crystal & space group & system & theory & remark & result & observed \\
\hline
PtNiRh4La2B2 & I4/mmm, #139 & - & SevenNet-l3i5 (machine-learned potential) & - & GH 34.06 GPa; polycrystalline Young's modulus (Hill) 95.47 GPa; C11 207.0 GPa; C12 152.1 GPa; C13 122.2 GPa; C33 248.3 GPa & - \\
Ru3VB & Pm-3m, #221 & - & DFT (r2SCAN) & - & volume 12.7 Å³/atom & - \\
MnP-type vanadium(II) sulfide & - & - & hybrid DFT (HSE06) & without LO-TO splitting & maximum zone-center phonon frequency (no LO-TO splitting) 419 cm-1 & - \\
Cd3SbBr3 & Pm, #6 & - & hybrid DFT (HSE06) & doubtful: two programs disagree under PBEsol & lattice parameter c 7.681 angstrom & - \\
RhTiHf2 & P4/mmm, #123 & - & MGGAC & - & DOS within ~0.2 eV of EF 1.117 states/eV per atom; Fermi velocity averaged over the Fermi surface 2.770 10⁵ m/s & - \\
Os2SrO6 & P-31m, #162 & (0001)-plane biaxial strain: +1% & DFT (r2SCAN) & without LO-TO splitting & maximum zone-center phonon frequency (no LO-TO splitting) 675 cm-1 & - \\
Cd3HgSb4As4 & R3m & +4.5% biaxial strain in the (0001) plane, other dimensions held & r2SCAN-L & - & DOS within ~0.4 eV of EF 0.290 states/eV per atom; direction-averaged in-plane stress σip (positive for tension) 2.465 GPa & - \\
SnAgCl3 & P1, #1 & - & WC & - & volume 30.2 Å³/atom & - \\
HfNbAg & P4/nmm & - & mBEEF & - & calculated band gap 0.00 eV & - \\
Bi4CdMgBa4 & Cm, #8 & - & RS-DDH & - & calculated band gap 0.59 eV & - \\
Al3Pt2 & I4/mmm, #139 & - & DFT (PBEsol) & - & enthalpy of formation -0.83 eV/atom & Al3Pt2 (P-3m1): formation enthalpy -475 kJ/mol (quoted from the de Boer and Pretorius compilations) \\
HfY2MgO6 & R-3, #148 & - & PET-OMAD-S+D3(BJ) (machine-learned potential) & - & K0 109 GPa & - \\